crystal	symmetry	case	theory	remark	result	observed
Ta5Fe	P4/mmm	(110) surface, 9.0 Å film	DFT-HSE06	-	work function 4.76 eV	-
Co2Cu5	C2/m	(001) surface, 7.6 Å film	vdW-DF-cx	-	computed band gap 0.00 eV	-
ZnGaSnSb₃	Imm2, #44	neutral antimony vacancy (next to 2 Sn and 2 Zn), 30-atom cell	HSEsol	-	density of states within about 0.4 eV of the Fermi level 0.153 states/eV per atom	-
ZrTaCoNi₃	R3m, #160	-	WC	doubtful: the average over energy may be far from the value at the Fermi level itself, and can even change the other way	density of states within about 0.4 eV of the Fermi level 1.128 states/eV per atom	-
antifluorite Li₂O	-	-	DFT-r2SCAN	-	computed widest gap near the Fermi level 5.738 eV; computed gap between filled and empty levels 5.738 eV	optical gap = 6.6 eV (optical absorption)
In₃AlAs₄	P3m1, #156	-	DFT (LDA)	doubtful: it includes the strain energy of another functional's geometry	formation energy -0.25 eV/atom	-
CaPt₃Si	I4mm, #107	neutral oxygen interstitial defect, 25-atom cell, from the pure elements	DFT-HSE06	doubtful: it includes the strain energy of another functional's geometry	formation energy -0.82 eV	-
Zr2Zn3Al3	Pmmm	Ti substituting for Zr, 1 in 8	r²SCAN+SOC	doubtful: it includes the strain energy of another functional's geometry	substitution energy 0.48 eV	-
SrMgAu₅	I4̄m2, #119	-	r²SCAN+SOC	doubtful: it includes the strain energy of another functional's geometry	formation energy -0.58 eV/atom	-
LiF₂H	R3̄m, #166	-	r²SCAN+D3(BJ)	-	computed band gap 9.07 eV	-
SrCu2O2	I41/amd	Pt substituting for Cu, 1 in 12	DFT-HSE06	-	computed widest gap near the Fermi level 1.484 eV; computed gap between filled and empty levels 0.830 eV; net spin moment of the cell 1 μB; largest spin moment on one atom 0.269 μB	undoped SrCu2O2 (I41/amd): band gap = 3.3 eV
Ta₂Ni₃	P4/nmm, #129	(110) surface, 8.9 Å film	DFT-r2SCAN	-	surface energy 2.41 J/m2	-